[MACE-MPA-0 (machine-learned potential)] Ge2BiSb3Te8 in Cm, -2.4% axial strain along [100] at fixed cross-section: energy difference ΔE with respect to the unstrained lattice = 2.616 meV per atom, uniaxial stress σ (positive in tension) = -1.059 GPa
[PBE] GaAl2P3 in Cmc21, ordered, space group Cmc21, 44% unlike pairs: ΔH_f = -0.56 eV per atom
[PBE+D3(BJ)] antimony tritelluride in Pnma: V/N = 31.6 Å³/atom [expt.: Sb2Te3 (R-3m): volume = 31.24 Å³/atom (diffraction)]
[LDA] TiReS2Se2 in P-6m2: D(E) averaged from about 0.2 eV below to about 0.2 eV above E_F = 0.584 states/eV per atom
[GFN1-xTB (tight binding)] Ge3Si in R-3m, [11-20]–[1-100] shear strain: +1.5% (remark: doubtful: the gap is so narrow that the bands may be crossed or inverted): calculated energy gap = 0.06 eV
[r2SCAN] hafnium orthosilicate in I-4m2 (remark: doubtful: it includes the strain energy of another functional's geometry): ΔH_f = -3.07 eV per atom [expt.: HfSiO4 (I41/amd): formation enthalpy = -2050 kJ/mol (powder, 298 K, drop solution calorimetry)]
[LAK] In2GaAlN4 in Ama2 (remark: doubtful: it includes the strain energy of another functional's geometry): ΔE vs. I-4 order = 30.34 meV per atom
[PBE+rVV10L] Si3GeO8 in C2/m: direction-averaged hole mass m_h (harmonic mean) = 1.281 m_0
[mBJ] zinc silicate in I-42d, -0.75% (001) biaxial strain (remark: doubtful): direction-averaged hole mass m_h (harmonic mean) = 3.594 m_0
[SevenNet-l3i5 (machine-learned potential)] ScYSi2O7 in C2, in the ScInSi2O7 lattice (remark: without LO-TO splitting): highest optical phonon frequency at Γ = 1044 cm-1
[PBE] Cu2SSe in P3m1: ΔH_f = -0.14 eV per atom
[PBEsol] WMoS6, freestanding sheet: average distance from each atom to its closest neighbor = 2.243 Å, vertical distance between the top and bottom atoms = 7.363 Å, unit-cell edge length a = 4.472 Å, unit-cell parameter b = 4.621 Å, S-site bond distance averaged over the first neighbor shell = 2.323 Å
[LDA] MoGeSi in I4mm, +1% (001) biaxial strain (remark: doubtful): D(E) averaged from about 0.2 eV below to about 0.2 eV above E_F = 0.143 states/eV per atom
[PET-MAD-S 1.6 (machine-learned potential)] GeSi3 in R3m, +3% (0001) biaxial strain: energy difference ΔE with respect to the unstrained lattice = 20.86 meV per atom, average in-plane normal stress (+ tensile, − compressive) = 5.164 GPa
[PBE] Pb2TiMoO6 in P4/mmm: ΔH_f = -1.96 eV per atom
[PBEsol+D3] Na2H2SbCl in Pm: calculated direct gap E_g,dir = 0.637 eV
[PBEsol] sodium germanate in Cmc21: frequency of the lowest Γ-point optical mode (negative values denote imaginary frequencies) = 131.3 cm-1, mean clamped-ion dielectric constant = 2.735, static refractive index n(0) averaged over directions = 1.654 [expt.: refractive index = 1.59 (orthorhombic, at 589 nm, single value)]
[HSE06@PBE] Sn3GeSe4 in Pm: calculated direct gap E_g,dir = 1.408 eV
[LDA (VWN)] anatase titania in I41/amd: direction-averaged hole mass m_h (harmonic mean) = 1.387 m_0 [expt.: hole mass = 0.8 m_e (anatase, 298 K)]
[MACE-MPA-0 (machine-learned potential)] RuNbO4 in Cmmm, +2.4% axial strain in the [010] direction: energy difference ΔE with respect to the unstrained lattice = 4.820 meV per atom, uniaxial stress σ (positive in tension) = 5.618 GPa
[HSE06] VS2, sheet, on the lattice of WS2: maximum local spin moment = 1.053 Bohr magnetons
[r2SCAN] ZrTiSi4 in Pmmn, +3% biaxial strain in the (010) plane, other dimensions held: D(E) averaged from about 0.4 eV below to about 0.4 eV above E_F = 0.273 states/eV per atom, energy difference ΔE with respect to the unstrained lattice = 23.74 meV per atom, average in-plane normal stress (+ tensile, − compressive) = 7.818 GPa
[WC] lithium superoxide in Fd-3m: ΔH_f = 0.21 eV per atom
[PBEsol] Nb3Al5 in Pmmm, +1.5% (001) biaxial strain: D(E) averaged from about 0.2 eV below to about 0.2 eV above E_F = 0.543 states/eV per atom, average in-plane normal stress (+ tensile, − compressive) = 2.811 GPa
[PET-OMat-S (machine-learned potential)] Cd3SeTe2 in C222: V/N = 30.3 Å³/atom
[PBE+SOC] TiMoN2 in P-3m1: mean magnitude of the group velocity on the Fermi surface = 3.521 10⁵ m/s
[MACE-MPA-0 (machine-learned potential)] InAlPSb in P3m1, in the GaAlPSb lattice (remark: without LO-TO splitting): highest optical phonon frequency at Γ = 411 cm-1
[PBE+U] CsK3Mn2F12 in P-4m2: ΔH_f = -2.91 eV per atom
[PET-MAD-S 1.6 (machine-learned potential)] YNbCu2Si4 in P4mm: ΔH_f = -0.42 eV per atom
[PBE] YGe2SbTe5 in P3m1, at 1 GPa: calculated energy gap = 0.47 eV
[PBEsol] MnFe5Ni6 in P4/mmm, -2% (001) biaxial strain: net spin moment = 1.38 μ_B/atom
[HSE06@PBE] Cd2SSe in P-4m2, -2% axial strain in the [100] direction: calculated energy gap = 1.44 eV